Simulation summary

MoNbCN (R3m), 10 GPa | LDA | density of states within about 0.2 eV of the Fermi energy: 0.438 states/eV per atom | average Fermi velocity: 5.100 10⁵ m/s
Mg4Sr (I4/m) | r2SCAN | density of states within about 0.2 eV of the Fermi energy: 0.439 states/eV per atom | direction-averaged Drude plasma frequency: 4.771 eV | Drude plasma frequency for light polarized in the basal plane: 4.907 eV | c-axis Drude plasma frequency: 4.485 eV | direction-averaged ρλ: 17.34 10⁻¹⁶ Ω m² | product of resistivity and electron mean free path in the ab plane: 16.57 10⁻¹⁶ Ω m²
Ti2BiNaO6 (R3), in the NaBiHf2O6 lattice | HSE03+SOC (remark: doubtful) | calculated minimum vertical band gap: 4.001 eV [measured: unstrained Bi0.5Na0.5TiO3 (rhombohedral perovskite, R3c): band gap 3.3 eV]
MoW2TaP4 (Amm2) | PBEsol | ΔHf: -0.7 eV atom⁻¹
SnGe2Si5 (Pmm2), -1.2% biaxial strain in the (100) plane | GFN1-xTB (tight binding) (remark: without LO-TO splitting) | highest-frequency Γ mode without LO–TO splitting: 480 1/cm
AlIn3P3Sb (Pmm2), +3% isotropic strain within the (100) plane | optB88-vdW | lowest zone-centre optic mode frequency (negative when imaginary): 56.81 1/cm
AlRbC2O6 (R-3) | r²SCAN+D3(BJ) (remark: without LO-TO splitting) | highest-frequency Γ mode without LO–TO splitting: 1456 1/cm
MnCrNb2 (Fm-3m) | LDA | lowest zone-centre optic mode frequency (negative when imaginary): 242.1 1/cm
Mg2Mn3STe4 (R3m) | r2SCAN (remark: not the ground state) | average volume per atom: 31 A^3/atom
CrB-type NiB | HSE03 (remark: without LO-TO splitting) | highest-frequency Γ mode without LO–TO splitting: 796 1/cm
MgBe3P2N6 (P1) | PET-OMAD-S (machine-learned potential) | G_Hill: 138.0 GPa | VRH-averaged elastic modulus E: 336.6 GPa | highest zone-center phonon frequency of the computed cell: 1054 1/cm | mixing energy relative to Mg2PN3 and Be2PN3 in the Cmc21 structure: 38.29 meV per atom | Poisson's ratio (Voigt–Reuss–Hill average): 0.219 | longitudinal sound speed in the polycrystalline material: 10.95 km s⁻¹
SrScNiAs2 (I-4m2) | PBEsol | average volume per atom: 21 A^3/atom
Y4VP2Se (P2/m) | HSE06 | average volume per atom: 24 A^3/atom
In4ZnN4S (R3m), -1% isotropic strain within the (0001) plane | PET-OMAD-S (machine-learned potential) | average volume per atom: 16 A^3/atom
Al3Au2Y (P6/mmm) | r2SCAN | ΔHf: -0.7 eV atom⁻¹
Zn3Be2S4Se (I-4m2), [100]–[001] shear strain: +3.6% | PBEsol | total energy per atom referenced to zero strain: 3.970 meV per atom | τ_shear: 2.002 GPa